Calculated properties

CdTe(110) surface, 7.0 Å thick layer
functional: GGA-PBE
electron affinity: 3.81 eV
lab value: CdTe (zinc blende, F-43m): electron affinity 4.28 eV (300 K)

monoclinic NiFe(100) surface [C2/m, monoclinic], 16.2 Å thick layer
functional: MACE-MPA-0 (machine-learned potential)
specific surface energy: 2.15 J/m2

rhombohedral TiCrC2 [R-3m, rhombohedral]
functional: GGA-PBE
remark: doubtful: the average over energy may be far from the value at the Fermi level itself, and can even change the other way
D(E) averaged from about 0.4 eV below to about 0.4 eV above E_F: 0.564 states/eV per atom

trigonal Pt4SSe3Te4 [P3m1, trigonal], neutral Se-on-Pt antisite (Se(Pt)) (site 1 of 4), 36-atom supercell, referenced to the pure elements
functional: PET-MAD-S 1.6 (machine-learned potential)
remark: doubtful: it includes the strain energy of another functional's geometry
formation energy: 2.13 eV

rhombohedral ZrNbC2 [R-3m, rhombohedral]
functional: GGA-PBEsol
V/N: 11.8 A^3/atom

trigonal InAlNSb(11-20) surface [P3m1, trigonal], 5.8 Å thick layer
functional: GGA-PBEsol
specific surface energy: 0.43 J/m2

rock-salt ZrN, N-site C (C(N)), 12.5% C-doped
functional: r2SCAN meta-GGA
D(E) averaged from about 0.4 eV below to about 0.4 eV above E_F: 0.304 states/eV per atom

monoclinic Ga3Al2AsSb4 [Cm, monoclinic]
functional: r²SCAN+rVV10
remark: doubtful: it includes the strain energy of another functional's geometry
E_f: -0.25 eV/atom

wurtzite InN [P63mc], (11-20) surface, 3.5 Å film
functional: HSE06 hybrid DFT
electron affinity: 4.10 eV
lab value: InN (P63mc): electron affinity 5.7 eV

nitratine (NaNO3), Na-site Zn (Zn(Na)), site fraction 1/8
functional: PET-OMat-S (machine-learned potential)
ΔE_sub: 2.52 eV

hexagonal KBa3Ru2O9 [P63/mmc, hexagonal]
functional: r2SCAN meta-GGA
calculated widest DOS gap near the Fermi level E_F: 0.886 eV
calculated E_LUMO − E_HOMO: 0.000 eV

Si, neutral Li in an interstitial position (Li(i)), 32-atom simulation cell
functional: GGA-PBE
displacement d_max of the most displaced host atom: 0.086 Å

rhombohedral ZnSiAsSb [R3m, rhombohedral]
functional: GGA-PBEsol
E_f: -0.02 eV/atom

α-GeSe, sheet, 1L
functional: DFT-LDA
IP: 4.38 eV
lab value: GeSe (orthorhombic layered, Pnma): ionisation energy 5.48 eV (XPS)

CuPt-ordered InGaSb2
functional: SevenNet-l3i5 (machine-learned potential)
polycrystalline shear modulus in the Voigt-Reuss-Hill approximation: 14.52 GPa
VRH Young's modulus: 37.85 GPa
second-order elastic constant C11: 55.77 GPa
second-order elastic constant C12: 23.72 GPa
second-order elastic constant C13: 19.62 GPa
second-order elastic constant C33: 51.98 GPa

KCl [Pm-3m], Ba substituting for K, 1 in 16
functional: DFT-LDA
remark: doubtful: the moment doesn't fit the electron count, so bands are partly filled on this k-mesh
total spin magnetic moment of the cell: 0.778 μ_B
largest local spin magnetic moment μ_spin: 0.169 μ_B

monoclinic Cu2In2SSe3 [C2, monoclinic]
functional: GGA-PBE
lattice parameter along the a axis: 13.02 Å
b-axis lattice constant: 5.794 Å
lattice constant c: 5.798 Å
density: 5.305 g/cm^3
avg. NN distance r_NN: 2.422 Å
angle β between the conventional lattice vectors a and c: 116.4 °

delafossite AgCrO2, Ag-site Hg (Hg(Ag)), site fraction 1/7
functional: LDA+U
remark: not the ground state
calculated widest DOS gap near the Fermi level E_F: 0.308 eV
calculated E_LUMO − E_HOMO: 0.162 eV
lab value: undoped AgCrO2 (R-3m): band gap 1.68 eV

rhombohedral MgZnTe2 [R3m, rhombohedral]
functional: MACE-MPA-0+D3(BJ) (machine-learned potential)
E_f: -0.58 eV/atom

2H-CuGaO2(10-10) surface, 5.1 Å thick layer
functional: DFT-LDA
avg. NN distance r_NN: 1.831 Å
film thickness t from the outermost nuclear positions: 4.162 Å
shortest interatomic contact: 1.807 Å

ZrGa3, (100) film, thickness ≈ 10 Å
functional: r2SCAN meta-GGA
D(E) averaged from about 0.2 eV below to about 0.2 eV above E_F: 0.544 states/eV per atom

trigonal Pt2Ga3 [P-3m1, trigonal], Pt-site Cu (Cu(Pt)), site fraction 1/12
functional: SevenNet-0 (machine-learned potential)
ΔE_sub: 1.26 eV

NaInS2 [R-3m]
functional: HSE06@PBE
calculated smallest direct gap: 3.007 eV

Ba2FeNbO6 [P4/mmm]
functional: GGA-PBE
D(E) averaged from about 0.4 eV below to about 0.4 eV above E_F: 0.219 states/eV per atom
spin polarization near E_F: -38.16 %
largest local spin magnetic moment μ_spin: 3.314 μ_B